{"compound": "FeIr₂Al₃", "space_group": "P4/mmm", "method": "AM05", "net moment [μB per atom]": 0.0}
{"compound": "NiC₂N₂SeS", "space_group": "Cm", "system": "spins up-up-down", "method": "revM06", "net moment [μB per atom]": 0.1}
{"compound": "TlCoCl₃", "space_group": "P6₃/mmc", "system": "spins up-up-down-down", "method": "DFT-PBEsol", "net moment [μB per atom]": 0.0}
{"compound": "CdI2-type FeBr2", "space_group": "P-3m1", "system": "spins up-up-down", "method": "v2-sregTM", "net moment [μB per atom]": 0.4, "measured": "FeBr2 (P-3m1): saturation moment per atom 1.416 μB (in a saturating field, 4.2 K, magnetization above the metamagnetic transition at 3.15 T)"}
{"compound": "CrRhNi₂", "space_group": "F222", "system": "+2.4% biaxial strain in the (001) plane", "method": "LAK", "net moment [μB per atom]": 0.3}
{"compound": "CoNi", "space_group": "Pnma", "method": "OFR2", "net moment [μB per atom]": 1.2, "measured": "CoNi (Fm-3m): saturation moment per atom 1.2 μB (extrapolated to 0 K and infinite field, magnetic induction)"}
{"compound": "U₂RhTl₈", "space_group": "P4/mmm", "method": "PBEsol+SOC", "net moment [μB per atom]": 0.4}
{"compound": "Mn2FePtPd2", "space_group": "P4mm", "method": "DFT-r2SCAN", "remark": "not the ground state", "net moment [μB per atom]": 2.1}